As substituting for O (next to 2 Ge and 1 Si) in GeSiO4 in Cmmm (1 in 32) was studied in mBEEF, where its calculated largest energy gap near the Fermi level equals 1.215 eV and its calculated occupied-unoccupied gap equals 1.215 eV.
Mo substituting for Nb in ScNbO4 in Pnc2 (1 in 4) was studied in PBEsol, where its calculated largest energy gap near the Fermi level equals 2.285 eV and its calculated occupied-unoccupied gap equals 0.094 eV. Experiment gives undoped ScNbO4 (monoclinic wolframite-type, P2/c) a band gap of 4.8 eV (powder, UV-vis diffuse reflectance).